First-principles data

Formula & Space group & Case & Functional & Remark & Result & expt. \\
\hline
MgScNO & P4/mmm & - & HISS & - & C44 172.9 GPa; Poisson's ratio νH in the Hill approximation 0.190; vL (polycrystal) 10.16 km s⁻¹; aggregate shear-wave velocity VS 6.285 km s⁻¹; Debye characteristic temperature from elastic data 944.2 K & - \\
Co4Pd2Ni(11-20) & R3m & 5.1 Å thin film & DFT-PBEsol & - & surface formation energy 2.22 J/m2 & - \\
BaOsF6(11-20) & R-3m & 7.5 Å thin film & r²SCAN+rVV10 & - & magnetic moment per atom 0.25 μ_B/atom & - \\
NiAs-type AlP & - & - & DFT-r2SCAN & - & unit-cell edge length a 3.594 Å; c 5.717 Å & - \\
HgZn3STe3 & P3m1 & neutral Zn vacancy (next to 4 Te), 32-atom cell, from the pure elements & TM & doubtful: it includes the strain energy of another functional's geometry & E_f 1.29 eV & - \\
YHg3 & P63/mmc & - & PET-OMAD-S (machine-learned potential) & - & V/N 22.4 Å³ per atom & volume = 22.56 Å³/atom (diffraction) \\
Be4B(100) & P4/nmm & 5.0 Å thin film & rev-vdW-DF2 & - & work function 4.90 eV & - \\
Fe4Al3 & - & (001) film, about 10 Å thick ({100} on the underlying cubic axes), with Ga for the outermost Al & DFT-PBEsol & - & work function 4.07 eV & - \\
InTaO4 & C2/m & W-on-Ta substitution, 1 of 6 replaced & WC & - & net spin magnetisation per cell 1 μB; highest spin magnetic moment among all atomic sites 0.657 μB & - \\
Ta4Co5 & I4/mmm & (100) surface, 16.0 Å film & DFT-HSE06 & - & calculated energy gap 0.00 eV & - \\
LaCoAl & Pbcm & - & DFT-PBEsol & - & formation energy from the elements -0.35 eV atom⁻¹ & - \\
ordered Sn0.25Ge0.5Si0.25Se2 & P2 & In-on-Ge substitution (site 2 of 2), 1 of 8 replaced & DFT (LDA) & doubtful & net spin magnetisation per cell 0.003 μB; highest spin magnetic moment among all atomic sites 0.000 μB & - \\
CsCl2 & I4/mmm & - & DFT-HSE06 & - & calculated width of the largest electronic gap close to EF 4.105 eV; calculated energy gap between occupied and unoccupied states 4.105 eV & - \\
Mo5Ag & P2/m & - & MACE-MPA-0 (machine-learned potential) & - & minimum optical phonon frequency ω_min at the Γ point (imaginary modes negative) 68.94 cm-1 & - \\
Y5Ni2As & Fmmm & - & DFT-HSE06 & - & near-Fermi-level density of states (DOS, window half-width ≈ 0.4 eV) 0.641 states/eV per atom & - \\
HfTaVC2(11-20) & R3m & 4.7 Å thin film & DFT-PBEsol & - & surface formation energy 3.27 J/m2 & - \\
SnGe4Se3Te2 & Cm & neutral Se vacancy (site 1 of 3), 30-atom cell, from the pure elements & DFT-PBEsol & - & E_f 2.21 eV & - \\
MgZr2Pt2 & P4/mbm & neutral Zr vacancy, supercell size: 30 atoms & DFT-r2SCAN & - & near-Fermi-level density of states (DOS, window half-width ≈ 0.4 eV) 0.677 states/eV per atom & - \\
Cd5HgSe3Te3 & P3m1 & - & HSEsol & - & calculated width of the largest electronic gap close to EF 0.533 eV; calculated energy gap between occupied and unoccupied states 0.533 eV & - \\
Cu2In2Sb(100) & C2/m & 17.2 Å thin film & DFT-PBEsol & - & work function 4.07 eV & - \\
Hf2CrN3 & Immm & - & DFT-PBEsol & - & vL (polycrystal) 6.257 km s⁻¹; aggregate shear-wave velocity VS 3.552 km s⁻¹; Debye characteristic temperature from elastic data 535.3 K & - \\
SrYCuSeTe2 & Cmcm & Hg-on-Cu substitution, 1 of 6 replaced & r²SCAN+rVV10 & - & calculated width of the largest electronic gap close to EF 0.559 eV; calculated energy gap between occupied and unoccupied states 0.000 eV & - \\
ordered Sc0.4Ga0.2Al0.4N & Imm2 & - & DFT-r2SCAN & - & unit-cell edge length a 3.245 Å; lattice constant b 3.246 Å; c 23.08 Å & - \\
MnFe2Ni3(101) & P4/mmm & 9.5 Å thin film & DFT-HSE06 & doubtful: it includes the strain energy of another functional's geometry & surface formation energy 1.91 J/m2 & - \\
thortveitite-type Sc2Ge2O7 & - & Bi-on-Ge substitution, 1 of 6 replaced & PET-OMat-S (machine-learned potential) & - & substitution energy 3.89 eV & - \\
4H-ZnS & - & Cr-on-Zn substitution (site 1 of 2), 1 of 16 replaced & DFT-r2SCAN & - & net spin magnetisation per cell 4 μB; highest spin magnetic moment among all atomic sites 3.476 μB & - \\
SnPt3S8 & P2/m & 2D slab, 2-layer slab & DFT (LDA) & - & electron affinity (EA) 5.07 eV & - \\
MgLaRhGe2 & I-4m2 & - & DFT-HSE06 & - & calculated energy gap 0.00 eV & - \\
B1 InN & - & Te-on-In substitution, 1 of 16 replaced & DFT-r2SCAN & - & substitution energy 3.43 eV & - \\
Pd5Se(100) & C2/m & 15.4 Å thin film & DFT-PBEsol & - & surface formation energy 1.52 J/m2 & - \\
CsC2N5 & C2/c & Ge-on-C substitution (2-fold site), 1 of 8 replaced & DFT-PBEsol & - & substitution energy 3.19 eV & - \\
SrCa5S6(010) & C2/m & 12.1 Å thin film & DFT-HSE06 & - & calculated energy gap 3.07 eV & - \\